Simulation summary

Task: estimate the DFT-PBEsol result for KI (Fm-3m).
Answer: average volume per atom 43.1 A^3/atom
In experiments on KI (Fm-3m), the volume is 43.78 Å³/atom (diffraction).

Task: estimate the HSE06@PBE result for zinc-blende CdTe (F-43m).
Answer: computed energy band gap 1.47 eV
When it is measured, the band gap is 1.45 eV (cubic).

Q: What does DFT-r2SCAN give for antifluorite Rb2S (Fm-3m) (+1.5% uniaxial strain along [001])?
A: The average electron effective mass is 0.36 m_0.

Q: What does PET-OMAD-S (machine-learned potential) give for rhombohedral ordered Hg0.5Cd0.5Se (R3m, #160)?
A: The average volume per atom is 28.5 A^3/atom.

Task: estimate the AM05 result for zinc-blende ZnSe (F-43m).
Answer: computed smallest direct gap 1.327 eV
In experiments on it, the band gap is 2.67 eV (zincblende).

Q: What does revTPSS give for trigonal CaZn2N2 (P-3m1, #164)?
A: The average volume per atom is 12.3 A^3/atom.

Q: What does DFT-r2SCAN give for rhombohedral ScYAl2N4 (R3m, #160) (keeping the ScInAl2N4 lattice)?
A: The computed smallest direct gap is 1.567 eV.

Task: estimate the DFT-PBEsol result for rhombohedral CdSnF6 (R-3, #148).
Answer: bulk modulus B0 15 GPa

Q: What does PET-OMAD-S (machine-learned potential) give for hexagonal BaAgAs (P63/mmc, #194)?
A: The Voigt–Reuss–Hill shear modulus is 29.32 GPa, the Young's modulus (Voigt–Reuss–Hill average) is 73.29 GPa, the C11 is 108.4 GPa, the C12 is 35.61 GPa, the C13 is 28.66 GPa and the C33 is 58.59 GPa.

Q: What does PET-OMAD-S (machine-learned potential) give for CaCN2 (R-3m) (+1.6% biaxial strain in the (0001) plane, other dimensions held)?
A: The elastic strain energy is 2.980 meV atom⁻¹ and the average in-plane stress (tensile positive) is 2.019 GPa.

Q: What does DFT-PBEsol give for B2 AuZn (Pm-3m) (+0.5% uniaxial strain along [111])?
A: The average volume per atom is 15.3 A^3/atom.
In the lab, unstrained AuZn (Pm-3m) shows a volume of 16.23 Å³/atom (diffraction).

Task: estimate the DFT-r2SCAN result for cubic ordered Cd0.5Zn0.5 (Fd-3m, #227).
Answer: average volume per atom 18.6 A^3/atom

Task: estimate the GW (G0W0 from PBE) result for tetragonal ordered Sc0.5In0.5N (P4/mmm, #123) ([001]–[110] shear strain: +2.4%).
Answer: computed smallest direct gap 1.424 eV

Q: What does DFT-r2SCAN give for trigonal ordered Sn0.25Si0.75 (P3m1, #156) (+2% equibiaxial strain in (0001))?
A: The average volume per atom is 24.3 A^3/atom.

Q: What does DFT-PBEsol give for alpha-LiFeO2-type lithium indium oxide (-1% equibiaxial strain in (001))?
A: The length of lattice vector a is 4.296 angstrom, the lattice parameter c is 9.431 angstrom, the volumetric mass density is 5.868 g/cm³, the average nearest-neighbour interatomic distance is 2.154 angstrom, the shortest In–neighbor distance in the first coordination shell is 2.154 angstrom and the longest In–neighbour distance in the first coordination sphere is 2.193 angstrom.
Measurements on unstrained LiInO2 (tetragonal, α-LiFeO2 type, I41/amd) find a = 4.316, c = 9.347 Å (X-ray diffraction).

Q: What does PET-OMAD-S (machine-learned potential) give for hexagonal TiWRuC (P-6m2, #187)?
A: The bulk modulus B0 is 262 GPa.